First-principles data

r2SCAN run on Ta3CN [P3m1] finished: mean atomic volume = 12.6 Å^3/atom
r2SCAN+rVV10 run on Se2Br2 [No. 60] finished: mean atomic volume = 31.7 Å^3/atom [lab value: Se2Br2 (Aea2): volume = 31.48 Å³/atom (diffraction)]
r2SCAN run on Sc2TcPt [P4/mmm] finished: mean atomic volume = 17.2 Å^3/atom
r2SCAN+rVV10 run on AgSn4Te4I [No. 156] finished: mean atomic volume = 32.6 Å^3/atom
r2SCAN+rVV10 run on antiperovskite Ti3AlN finished: mean atomic volume = 13.8 Å^3/atom
r2SCAN run on NaLi3WO5 [No. 4] finished: mean atomic volume = 10.1 Å^3/atom
r2SCAN run on RbCu4HgP2 [No. 139] finished: mean atomic volume = 24.5 Å^3/atom
r2SCAN run on Ba2Mg2SiAs4 [No. 72] finished: mean atomic volume = 26.7 Å^3/atom
r2SCAN run on cubic perovskite CsHgCl3 finished: mean atomic volume = 30.2 Å^3/atom [lab value: volume = 32.20 Å³/atom (diffraction)]
r2SCAN run on MoP3 [P21/m] finished: mean atomic volume = 16.5 Å^3/atom
r2SCAN run on NaSi2BO6 [No. 88] finished: mean atomic volume = 11.7 Å^3/atom
rev-vdW-DF2 run on Bi2Ti2Po2S3 [No. 187] finished: mean atomic volume = 24.7 Å^3/atom